Task: estimate the PBEsol result for monoclinic sodium hexafluoroscandate ((001) plane strained biaxially by -1%).
Answer: unit cell dimension a 5.517 Å, length of lattice vector b 5.754 Å, unit-cell parameter c 9.796 Å, density 2.921 g cm⁻³, mean nearest-neighbour (NN) spacing 2.086 Å and shortest Sc–neighbor distance in the first coordination shell 2.002 Å
Experimentally, Na3ScF6 (P21/c) has a = 5.602 Å (diffraction, on the paper's own axes). Experimentally, unstrained Na3ScF6 (β, P21/c) has a density of 2.87 g/cm³ (X-ray density, X-ray diffraction).

Task: estimate the PBE result for monoclinic FeCa₂SbO₆ in No. 11 ((100) plane strained biaxially by +4.5%) (remark: not the ground state).
Answer: unit cell dimension a 5.308 Å, length of lattice vector b 8.118 Å, unit-cell parameter c 5.922 Å, density 4.604 g cm⁻³, mean nearest-neighbour (NN) spacing 2.104 Å and shortest Sb–neighbor distance in the first coordination shell 1.996 Å

Task: estimate the r²SCAN result for orthorhombic Al₃LuLa₂O₉ in No. 65 (at a pressure of 1.5 GPa).
Answer: unit cell dimension a 5.287 Å, length of lattice vector b 15.83 Å, unit-cell parameter c 3.733 Å, density 7.205 g cm⁻³, mean nearest-neighbour (NN) spacing 2.010 Å and shortest Al–neighbor distance in the first coordination shell 1.856 Å

Q: What does r²SCAN give for tetragonal Ga₃InSb₄ in No. 115 (chemically ordered, P4̄m2)?
A: The unit cell dimension a is 4.407 Å, the unit-cell parameter c is 12.51 Å, the density is 5.541 g cm⁻³ and the mean nearest-neighbour (NN) spacing is 2.686 Å.

Task: estimate the PBE result for MgCd2ZnTe4 in Cm (+1% biaxial strain in the (001) plane).
Answer: unit cell dimension a 15.35 Å, length of lattice vector b 4.626 Å, unit-cell parameter c 7.896 Å, density 4.969 g cm⁻³, mean nearest-neighbour (NN) spacing 2.774 Å and shortest Cd–neighbor distance in the first coordination shell 2.847 Å

Task: estimate the r²SCAN result for IrMoO5 in Pmma.
Answer: unit cell dimension a 6.908 Å, length of lattice vector b 3.759 Å, unit-cell parameter c 6.208 Å, density 7.584 g cm⁻³, mean nearest-neighbour (NN) spacing 1.904 Å and shortest O–neighbor distance in the first coordination shell 1.880 Å

Task: estimate the PBEsol result for trigonal NiCrSe₂ in No. 164 (at a pressure of 7.5 GPa).
Answer: unit cell dimension a 3.516 Å, unit-cell parameter c 5.463 Å, density 7.626 g cm⁻³, mean nearest-neighbour (NN) spacing 2.437 Å, shortest Cr–neighbor distance in the first coordination shell 2.468 Å and maximum distance from Cr to its first-shell neighbors 2.732 Å

Task: estimate the PBEsol result for orthorhombic Ni₅Fe₂Mn in No. 21.
Answer: unit cell dimension a 4.922 Å, length of lattice vector b 7.122 Å, unit-cell parameter c 4.954 Å, density 8.799 g cm⁻³, mean nearest-neighbour (NN) spacing 2.446 Å and shortest Mn–neighbor distance in the first coordination shell 2.461 Å

Task: estimate the PBEsol result for tetragonal ZnGeSi₂N₄ in No. 82.
Answer: unit cell dimension a 4.690 Å, unit-cell parameter c 8.132 Å, density 4.646 g cm⁻³, mean nearest-neighbour (NN) spacing 1.857 Å, shortest Ge–neighbor distance in the first coordination shell 2.254 Å and maximum distance from Ge to its first-shell neighbors 2.254 Å

Task: estimate the PBEsol result for ZrTi2N3 in P-3m1.
Answer: unit cell dimension a 3.063 Å, unit-cell parameter c 7.491 Å, density 6.248 g cm⁻³, mean nearest-neighbour (NN) spacing 2.146 Å, shortest Zr–neighbor distance in the first coordination shell 2.241 Å and maximum distance from Zr to its first-shell neighbors 2.241 Å

Task: estimate the PBEsol result for orthorhombic NiMnF₄ in No. 65 ((001) plane strained biaxially by +2%).
Answer: unit cell dimension a 6.806 Å, length of lattice vector b 6.857 Å, unit-cell parameter c 3.088 Å, density 4.369 g cm⁻³, mean nearest-neighbour (NN) spacing 2.039 Å and shortest Ni–neighbor distance in the first coordination shell 2.029 Å

Q: What does PBE give for monoclinic AlAgCoAs in No. 6 ((001) plane strained biaxially by -0.75%)?
A: The unit cell dimension a is 6.578 Å, the length of lattice vector b is 2.968 Å, the unit-cell parameter c is 6.689 Å, the density is 7.185 g cm⁻³, the mean nearest-neighbour (NN) spacing is 2.446 Å and the shortest Ag–neighbor distance in the first coordination shell is 2.643 Å.

Task: estimate the PBEsol result for tetragonal barium triselenide in No. 113.
Answer: unit cell dimension a 7.221 Å, unit-cell parameter c 4.134 Å, density 5.766 g cm⁻³, mean nearest-neighbour (NN) spacing 2.630 Å, shortest Ba–neighbor distance in the first coordination shell 3.319 Å and maximum distance from Ba to its first-shell neighbors 4.134 Å
When it is measured, a = 7.287, c = 4.252 Å (single crystal, single-crystal X-ray diffraction) and the density is 5.52 g/cm³ (BaS3 type, X-ray powder diffraction).

Task: estimate the PBE result for CaGa2P2 in P63/mmc (at 3 GPa).
Answer: unit cell dimension a 3.817 Å, unit-cell parameter c 16.27 Å, density 3.906 g cm⁻³, mean nearest-neighbour (NN) spacing 2.510 Å, shortest P–neighbor distance in the first coordination shell 2.417 Å and maximum distance from P to its first-shell neighbors 2.417 Å
As measured, CaGa2P2 (hexagonal, P63/mmc) at ambient pressure has a = 3.824, c = 16.393 Å (single crystal, 200 K) and a density of 3.853 g/cm³ (single crystal, 200 K, X-ray density).

Task: estimate the PBEsol result for cubic Sn₃Fe₁₃ in No. 221.
Answer: unit cell dimension a 5.854 Å, density 8.959 g cm⁻³, mean nearest-neighbour (NN) spacing 2.466 Å, shortest Sn–neighbor distance in the first coordination shell 2.585 Å and maximum distance from Sn to its first-shell neighbors 2.585 Å

Task: estimate the PBEsol result for cubic CsPbBr3 in Pm-3m (-0.8% uniaxial strain along [111]).
Answer: unit cell dimension a 5.876 Å, density 4.746 g cm⁻³, mean nearest-neighbour (NN) spacing 3.178 Å, shortest Pb–neighbor distance in the first coordination shell 2.938 Å, maximum distance from Pb to its first-shell neighbors 2.938 Å and average lateral strain 0.332 %
In the lab, unstrained CsPbBr3 (orthorhombic, Pnma) shows a density of 4.86 g/cm³. In the lab, unstrained CsPbBr3 (perovskite, Pm-3m) shows a = 5.874 Å (high-temperature form).

Q: What does PBEsol give for orthorhombic GaInSb₂ in No. 21?
A: The unit cell dimension a is 3.167 Å, the length of lattice vector b is 23.68 Å, the unit-cell parameter c is 7.940 Å, the density is 7.161 g cm⁻³, the mean nearest-neighbour (NN) spacing is 2.876 Å and the shortest Ga–neighbor distance in the first coordination shell is 2.839 Å.

Task: estimate the PBE result for rhombohedral Zn₄CdS₄Te in No. 160 ((0001) plane strained biaxially by -1%).
Answer: unit cell dimension a 3.979 Å, unit-cell parameter c 49.87 Å, density 4.588 g cm⁻³, mean nearest-neighbour (NN) spacing 2.400 Å, shortest Zn–neighbor distance in the first coordination shell 2.337 Å and maximum distance from Zn to its first-shell neighbors 2.655 Å

Task: estimate the PBE result for monoclinic Ni₄SiGe₃ in No. 6.
Answer: unit cell dimension a 5.355 Å, length of lattice vector b 3.443 Å, unit-cell parameter c 5.801 Å, density 7.466 g cm⁻³, mean nearest-neighbour (NN) spacing 2.338 Å and cell angle beta (conventional cell) 90.00 degrees

Q: What does PBEsol give for Mg2SnGeN4 in Pc (+2% uniaxial strain along [001])?
A: The unit cell dimension a is 5.352 Å, the length of lattice vector b is 5.677 Å, the unit-cell parameter c is 8.754 Å, the density is 4.750 g cm⁻³, the mean nearest-neighbour (NN) spacing is 1.948 Å and the shortest Mg–neighbor distance in the first coordination shell is 2.073 Å.

Q: What does PBE give for w-aluminium nitride?
A: The unit cell dimension a is 3.132 Å, the unit-cell parameter c is 5.024 Å, the density is 3.190 g cm⁻³ and the mean nearest-neighbour (NN) spacing is 1.904 Å.
As measured, it has a = 3.112, c = 4.98 Å and a density of 3.23 g/cm³ (298 K).

Task: estimate the PBE result for monoclinic Ga₂Al₂As₃Bi in No. 6 (+1% axial strain in the [100] direction).
Answer: unit cell dimension a 7.316 Å, length of lattice vector b 4.170 Å, unit-cell parameter c 7.270 Å, density 4.993 g cm⁻³, mean nearest-neighbour (NN) spacing 2.527 Å and shortest Al–neighbor distance in the first coordination shell 2.474 Å

Q: What does PBE give for tetragonal Ta₅Hf₂C₇ in No. 139?
A: The unit cell dimension a is 3.200 Å, the unit-cell parameter c is 31.59 Å, the density is 13.82 g cm⁻³, the mean nearest-neighbour (NN) spacing is 2.244 Å, the shortest Hf–neighbor distance in the first coordination shell is 2.263 Å and the maximum distance from Hf to its first-shell neighbors is 2.289 Å.

Q: What does PBEsol give for monoclinic silver aluminium telluride in No. 6?
A: The unit cell dimension a is 7.408 Å, the length of lattice vector b is 7.802 Å, the unit-cell parameter c is 7.467 Å, the density is 6.012 g cm⁻³, the mean nearest-neighbour (NN) spacing is 2.704 Å and the cell angle beta (conventional cell) is 93.19 degrees.